Computed values

Q: What does r2SCAN+D3(BJ) give for WNbS4 [P-6m2]?
A: The a is 3.247 Å, the lattice parameter c is 12.24 Å, the volumetric mass density is 6.019 g/cc, the average nearest-neighbor distance is 2.436 Å and the avg. distance from S to its 3 NNs is 2.436 Å.

Task: estimate the PBEsol result for CaGeN [P4/nmm].
Answer: bulk elastic modulus 89 GPa

Q: What does vdW-DF3-opt1 give for Sc3BiSbTe [P2/m] (1 + 1 superlattice)?
A: The electronic density of states near the Fermi level (within about 0.4 eV) is 0.477 states/eV per atom.

Task: estimate the optPBE-vdW result for Co2LiGe [Fm-3m].
Answer: mean atomic volume 11 Å3/atom
In experiments on Co2LiGe (Fm-3m), the volume is 11.41 Å³/atom (diffraction).

Task: estimate the HISS result for BaCo3Pb2 [P6/mmm] (remark: doubtful: the cell isn't fully relaxed).
Answer: mean atomic volume 24 Å3/atom

Task: estimate the HSE06 result for ordered AmOBr0.5Cl0.5 [P2_1/m] (2 + 2 superlattice).
Answer: net spin moment 2.0 Bohr magnetons per atom

Q: What does r²SCAN give for ZrSnGe2O8 [Cmmm] (1 + 1 superlattice)?
A: The hole effective mass (harmonic mean over directions) is 1.567 mₑ.

Task: estimate the HSE06 result for Ni3Sb [P6_3/mmc] (remark: doubtful: it includes the strain energy of another functional's geometry).
Answer: ΔE_f -0.2 eV atom⁻¹
In experiments on Ni3Sb (δ, Pmmn), the formation enthalpy is -75.3 kJ/mol.

Q: What does vdW-DF give for ZrRu2SiGe [P4/mmm] (1 + 1 superlattice)?
A: The theoretical bandgap is 0.0 eV.

Q: What does r²SCAN give for Mg4ZnSiAl4 [Pmma] (2 + 2 superlattice)?
A: The mean atomic volume is 18 Å3/atom.

Q: What does r²SCAN give for Pd4NiCu3 [P4/mmm]?
A: The mean atomic volume is 13 Å3/atom.

Task: estimate the WC result for WRh2 [Cmcm].
Answer: theoretical bandgap 0.0 eV

Q: What does r²SCAN give for VMoNi4 [Pmmm] (1 + 1 superlattice)?
A: The avg. distance from Mo to its 12 NNs is 2.561 Å.

Task: estimate the WC result for CsPbAs [R3m] (remark: doubtful: it includes the strain energy of another functional's geometry).
Answer: ΔE_f -0.3 eV atom⁻¹

Q: What does PBEsol give for Mn2FeGa [P4/mmm]?
A: The bulk elastic modulus is 188 GPa.

Q: What does PBEsol+DMFT give for YPtPdIn [P6_3mc]?
A: The largest long-lived d-shell local moment in the paramagnetic state is 0.000 μB, the maximum equal-time d-shell moment is 0.707 μB and the quasiparticle mass renormalization is 1.003.

Q: What does optB88-vdW give for CaPd2GeSi [I4mm]?
A: The electronic density of states near the Fermi level (within about 0.4 eV) is 0.521 states/eV per atom.

Q: What does HSE06 give for Ga2S2Te [I41md]?
A: The a is 7.140 Å, the lattice parameter c is 10.25 Å, the volumetric mass density is 4.208 g/cc and the avg. distance from Ga to its 4 NNs is 2.387 Å.

Q: What does PBEsol give for Zr8FeNiCo2 [P422] (1 + 1 superlattice)?
A: The electronic density of states near the Fermi level (within about 0.4 eV) is 1.232 states/eV per atom.

Task: estimate the TM result for AlB2-type zirconium boride.
Answer: ΔE_f -1.1 eV atom⁻¹
As measured, it has a formation enthalpy of -326.8 kJ/mol (298 K, fluorine bomb calorimetry).

Q: What does r2SCAN+D3(BJ) give for ordered Ta0.5Nb0.5SeS [Cm] (1 + 1 superlattice)?
A: The mean atomic volume is 21 Å3/atom.

Q: What does RPA@PBEsol give for MnS2 [P-3m1] (remark: doubtful: it includes the strain energy of another functional's geometry)?
A: The ΔE_f is -0.7 eV atom⁻¹.
Experiment gives MnS2 (hauerite, Pa-3) a formation enthalpy of -223.8 kJ/mol (298 K).

Q: What does HSE06 give for HoCsS2 [R-3m] (remark: not the ground state)?
A: The net spin moment is 1.0 Bohr magnetons per atom.

Q: What does r²SCAN give for Ba2SrMgS4 [P2/m]?
A: The ΔE_f is -2.1 eV atom⁻¹.